{"formula": "NaNi4As3 (sodium nickel arsenide)", "sg": "P4/mmm, #123", "case": "(001) facet", "xc": "the study of adsorption in HSE06 (starting from r²SCAN's structures)", "HSE06-calculated hydrogen adsorption energy ΔE_H [eV]": -0.086, "CO adsorption energy (HSE06) [eV]": -0.26, "ΔE_ads(H) − ΔE_ads(CO) (HSE06) [eV]": 0.17}
{"formula": "GaCdSbTe", "sg": "R3m, #160", "xc": "HSE06", "formation energy from the elements [eV per atom]": -0.38}
{"formula": "BaNdGaO4 (barium neodymium gallium oxide)", "sg": "P212121, #19", "xc": "r2SCAN", "hole polaron level above the VBM [eV]": 2.03, "hole self-trapping energy [eV]": 0.595}
{"formula": "GeAs4Te7", "sg": "P-3m1", "xc": "optB86b-vdW", "formation energy from the elements [eV per atom]": -0.02}
{"formula": "Eu2TiO4 (europium titanium oxide)", "sg": "I4/mmm, #139", "case": "(001) facet", "xc": "RPBE", "RPBE E_ads(CO2, molecular) [eV]": -1.05}
{"formula": "V3C2 (vanadium carbide)", "sg": "Cmcm, #63", "xc": "r2SCAN", "formation energy from the elements [eV per atom]": -0.59}
{"formula": "Bi3SbTe6 (20-3)", "sg": "P21/m, #11", "xc": "r²SCAN+rVV10", "remark": "may be polar", "surface energy γ [J m-2]": 0.26}
{"formula": "ZnInON", "sg": "P3m1", "case": "(10-10) surface", "xc": "r²SCAN+rVV10", "remark": "may be polar", "surface energy γ [J m-2]": 1.54}
{"formula": "MoCr7", "sg": "R-3m", "xc": "r2SCAN", "ρ_calc [g cm⁻³]": 7.16, "ΔE vs. competing phases [meV atom⁻¹]": 57, "crystal binding energy relative to isolated atoms [eV per atom]": 3.70, "DOS at the Fermi level [per eV per atom]": 0.15}
{"formula": "Rb2Bi4Se7 (rubidium bismuth selenide)", "sg": "P21/m, #11", "xc": "HSE06", "calculated electronic band gap [eV]": 1.19}
{"formula": "ScCrO3 (scandium chromite)", "sg": "R3c, #161", "experimental value": "ScCrO3 (Pnma): ordered moment 2.7 μB (for Cr, 1.5 K, neutron powder diffraction)", "xc": "r2SCAN", "maximum local moment m_max [μB]": 2.34, "spontaneous magnetization [T]": 0.00, "energy of the lowest non-ferromagnetic order relative to the ferromagnetic state [meV per magnetic atom]": -11}
{"formula": "LaAu3Zn2 intermetallic", "sg": "P6/mmm, #191", "xc": "r2SCAN", "mean atomic volume [Å³/atom]": 19.8}
{"formula": "HfZr3 intermetallic", "sg": "P63/mmc, #194", "case": "(20-21) facet", "xc": "the study of adsorption in BEEF-vdW (on RPBE's structures)", "BEEF-vdW ensemble uncertainty in the H adsorption energy [eV]": 0.07}
{"formula": "Ba3SrO4 (barium strontium oxide)", "sg": "Pm-3m, #221", "xc": "r2SCAN", "incompressibility [GPa]": 79}
{"formula": "RbHfF5", "sg": "Cmce", "xc": "r2SCAN", "hole polaron level above the VBM [eV]": 5.46, "hole self-trapping energy [eV]": 2.223}
{"formula": "Sm2O3 (samarium sesquioxide)", "sg": "C2/m, #12", "case": "(010) facet", "xc": "G₀W₀@r²SCAN, with the vacuum from r²SCAN", "remark": "4f levels left out", "quasiparticle ionisation energy (IE) from G_0W_0 [eV]": 5.89, "EA (G0W0) [eV]": 0.01}